TiPdS2 [P-6m2]; HSE06 hybrid DFT; V/N 17.8 Å³ per atom
trigonal Cu3PtNi2 [P3m1, trigonal]; PET-OMat-S (machine-learned potential); V/N 12.3 Å³ per atom
rhombohedral K2RbScI6 [R3, rhombohedral]; HSE06 hybrid DFT (remark: doubtful: it includes the strain energy of another functional's geometry); formation energy per atom -1.61 eV per atom
tetragonal Au2Ni2SnSb [I4mm, tetragonal]; SevenNet-l3i5 (machine-learned potential); lowest Γ-point phonon frequency excluding acoustic modes (imaginary reported as negative) 49.34 cm-1
orthorhombic Fe4SbAs [Imma, orthorhombic]; PET-OMat-S (machine-learned potential); formation energy per atom 0.04 eV per atom
orthorhombic Ga2InNAs2 [Imm2, orthorhombic]; r2SCAN meta-GGA; computed electronic band gap 0.00 eV
trigonal Tl2ZrF6 [P-3m1, trigonal], at 7.5 GPa; DFT (PBEsol); lowest Γ-point phonon frequency excluding acoustic modes (imaginary reported as negative) 58.52 cm-1; average high-frequency dielectric constant 3.459; directionally averaged long-wavelength refractive index 1.860; birefringence (n_e − n_o) -0.052
tetragonal BeAg2TiSe4 [I-4, tetragonal]; CAM-B3LYP; computed electronic band gap 4.76 eV
trigonal Zn2Ga2S5 [P-3m1, trigonal]; PET-OMAD-S+D3(BJ) (machine-learned potential); single-crystal elastic constant C44 17.93 GPa; Voigt-Reuss-Hill Poisson ratio ν_VRH 0.287
orthorhombic NbB (niobium monoboride) [Pnma, orthorhombic]; DFT (PBEsol); V/N 11.2 Å³ per atom; vs lab value: NbB (Cmcm): volume = 11.39 Å³/atom (diffraction)
TaGe2 [P6222]; OFR2; computed electronic band gap 0.00 eV; vs lab value: band gap = 0 eV (C40, a metal, no gap)
HfTaNi4Si4 [Cmmm]; LAK (remark: doubtful: it includes the strain energy of another functional's geometry); ΔH_mix relative to HfNi2Si2 (I4/mmm) and TaNi2Si2 (I4/mmm) 6.071 meV per atom
3R-MoS2 [R3m], -1% uniaxial strain along [1-100]; HSE06+D3; lowest Γ-point phonon frequency excluding acoustic modes (imaginary reported as negative) 301.4 cm-1
orthorhombic TaRuAgCu [Pmmm, orthorhombic]; DFT (PBEsol) (remark: without LO-TO splitting); highest phonon wavenumber at q = 0 (without LO–TO splitting) 224 cm-1
orthorhombic LaPd4Au [Cmmm, orthorhombic]; r2SCAN-L (remark: doubtful: it includes the strain energy of another functional's geometry); formation energy per atom -0.61 eV per atom
Rb2SiH6 [Fm-3m]; AM05; hole effective mass (harmonic mean over directions) 1.299 m_0; Voigt–Reuss–Hill shear modulus 10.33 GPa; Hill Young's modulus E_H 25.71 GPa; single-crystal elastic constant C11 30.83 GPa; single-crystal elastic constant C12 9.75 GPa
PtAg5 [P-62m]; r2SCAN meta-GGA; V/N 16.9 Å³ per atom
monoclinic Mg3ZnCl8 [C2, monoclinic]; DFT (PBEsol); average high-frequency dielectric constant 2.480; directionally averaged long-wavelength refractive index 1.575
ZnIn [P63/mmc]; SCAN+rVV10; near-Fermi-level density of states (DOS, window half-width ≈ 0.2 eV) 0.271 states/eV per atom; average electron speed at the Fermi level 12.97 10⁵ m/s
rhombohedral Mg4SeTe3 [R3m, rhombohedral]; SCAN+rVV10; formation energy per atom -1.06 eV per atom
cubic Ba3PtN [Pm-3m, cubic]; DFT-LDA; near-Fermi-level density of states (DOS, window half-width ≈ 0.2 eV) 0.587 states/eV per atom
BeHg3Se2Te2 [Cmm2]; mBJ; hole effective mass (harmonic mean over directions) 0.761 m_0
hexagonal Sc3IrGa5 [P-62m, hexagonal]; r2SCAN meta-GGA; phonon contribution to the basal-plane electrical resistivity at room temperature 27.52 μΩ·cm; phonon contribution to the c-axis resistivity at room temperature 25.38 μΩ·cm; total EPC strength λ 0.239; electronic MFP λ_e (T = 300 K) 9.645 nm
hexagonal YHBr2 [P63/mmc, hexagonal], +1.2% biaxial strain in the (0001) plane; r2SCAN+D3(BJ); a-axis length 3.862 Å; lattice parameter c 13.96 Å; volumetric mass density 4.599 g/cm3; mean NN distance 2.578 Å; shortest bond length from Br to its first coordination sphere 2.926 Å; maximum first-shell Br–neighbour separation r_max 2.926 Å